Computed values

We ran r²SCAN+U on monoclinic rubidium vanadium(III) pyrophosphate (P2$_{1}$/c) and found that its dE_g/dP is 2.4 meV/GPa, its computed band-gap deformation potential dE_g/d ln V is -0.14 eV, its computed V(∂E$_{g}$^dir/∂V) is -0.13 eV, its log-log slope of magnetic moment versus volume is 0.04 and its B is 59.8 GPa.
When CsTbZnSe3 (Cmcm) is calculated with r²SCAN+rVV10 (remark: 4f levels left out), the dE_g/dP is -73.3 meV/GPa, the computed band-gap deformation potential dE_g/d ln V is 2.03 eV, the computed V(∂E$_{g}$^dir/∂V) is 0.28 eV and the B is 27.7 GPa.
We ran DFT-r2SCAN on hexagonal holmium(III) hydroxide (remark: 4f levels left out) and found that its dE_g/dP is 28.5 meV/GPa, its computed band-gap deformation potential dE_g/d ln V is -2.43 eV, its computed V(∂E$_{g}$^dir/∂V) is -2.43 eV and its B is 85.3 GPa.
When gamma-cesium lead trichloride is calculated with r²SCAN+rVV10, the dE_g/dP is -79.6 meV/GPa, the computed band-gap deformation potential dE_g/d ln V is 1.81 eV, the computed V(∂E$_{g}$^dir/∂V) is 1.81 eV and the B is 22.8 GPa. Measurements on it find a bulk modulus of 19 GPa (orthorhombic perovskite, 300 K, high-pressure synchrotron powder XRD).